First-principles data

wurtzite InP, Ti(In), on 1 of 24 sublattice sites by RS-DDH -> calculated largest gap near EF 1.217 eV, calculated energy gap between occupied and unoccupied states 0.325 eV, net μ_spin per cell 1 μB, largest atomic spin magnetic moment 0.019 μB; vs expt.: InP (P63mc): band gap = 1.42 eV (nanostructure, 300 K, photoluminescence)
GeBi4Te7 (P-3m1), Ru substituting for Ge, 1 in 4 by GW (G0W0@r2SCAN) -> calculated largest gap near EF 0.496 eV, calculated energy gap between occupied and unoccupied states 0.496 eV; vs expt.: undoped GeBi4Te7 (P-3m1): band gap = 0.21 eV (electrical resistivity)